Ir3CdSn4 (Pmn21)
functional: DFT-LDA
V/N: 19.9 Å^3/atom

Mg3Au15Zn7In3 (R3, No. 146)
functional: r²SCAN
V/N: 17.1 Å^3/atom

In4TeSe3 (P3m1, No. 156)
functional: r²SCAN+rVV10
V/N: 30.9 Å^3/atom

NaSi6N4 (Cc, No. 9)
functional: r²SCAN
V/N: 13.6 Å^3/atom

FeTiN2 (Fd-3m)
functional: revTPSS
V/N: 9.5 Å^3/atom

Zn4VS5 (P1, No. 1)
functional: r²SCAN
V/N: 20.0 Å^3/atom

Fe4N3 (I4/mmm, No. 139)
functional: r²SCAN
V/N: 9.3 Å^3/atom

Fe6CoAu2 (Immm)
functional: r²SCAN
V/N: 13.2 Å^3/atom

W4IrB4 (C2/m, No. 12)
functional: r²SCAN
V/N: 10.9 Å^3/atom

NaPb2BiSe4 (C2/m, No. 12)
functional: r²SCAN+rVV10
V/N: 27.8 Å^3/atom

Ti2NbAl3 (Cmmm, No. 65)
functional: r²SCAN
V/N: 16.2 Å^3/atom

TaIr7 (Fm-3m, No. 225)
functional: r²SCAN
V/N: 14.5 Å^3/atom

CsPt4Cd2In5 (P4/nmm, No. 129)
functional: r²SCAN+rVV10
V/N: 23.4 Å^3/atom

Pt4AsTe3 (R-3m, No. 166)
functional: r²SCAN
V/N: 23.0 Å^3/atom

Cs2HgSnS4 (C2/c)
functional: r²SCAN+rVV10
V/N: 31.7 Å^3/atom

CaZnF4 (I41/a)
functional: r²SCAN+rVV10
V/N: 12.4 Å^3/atom
lab value: volume = 13.00 Å³/atom (diffraction)

ZnGa2SnN4 (Pc)
functional: HSEsol
V/N: 12.1 Å^3/atom

FeCo7Al17Ge3 (Amm2)
functional: r²SCAN
V/N: 13.6 Å^3/atom

WMoO6 (P2_1/m, No. 11)
functional: r²SCAN+U
V/N: 12.9 Å^3/atom

Ni8Nb15WO48 (P1, No. 1)
functional: r²SCAN+U
V/N: 11.2 Å^3/atom

Ti3Co2Au3 (P4/mmm)
functional: r²SCAN
V/N: 15.3 Å^3/atom

Bi5Se8 (R-3m, No. 166)
functional: r²SCAN+rVV10
V/N: 28.8 Å^3/atom

Co9Ni2Si26 (P-3m1, No. 164)
functional: r²SCAN
V/N: 13.2 Å^3/atom

LiCrF6 (Pna21)
functional: r²SCAN+U+rVV10
V/N: 11.7 Å^3/atom

Mg2CdZnS4 (Pmn21)
functional: r²SCAN
V/N: 22.5 Å^3/atom

NaRhIrP (Cmcm, No. 63)
functional: GGA-PBEsol
V/N: 16.6 Å^3/atom

CaCdO2 (R-3m, No. 166)
functional: r²SCAN
V/N: 13.3 Å^3/atom

NaNbTe2 (R3m)
functional: r²SCAN+rVV10
V/N: 25.1 Å^3/atom

RhPdAuIn2 (P2/m, No. 10)
functional: r²SCAN+rVV10
V/N: 16.9 Å^3/atom

Ba2ZrTiS6 (Pc)
functional: r²SCAN+rVV10
V/N: 23.5 Å^3/atom

Sn5As6 (P-3m1, No. 164)
functional: r²SCAN
V/N: 28.8 Å^3/atom

CoNiBeGe (F-43m, No. 216)
functional: r²SCAN
V/N: 10.4 Å^3/atom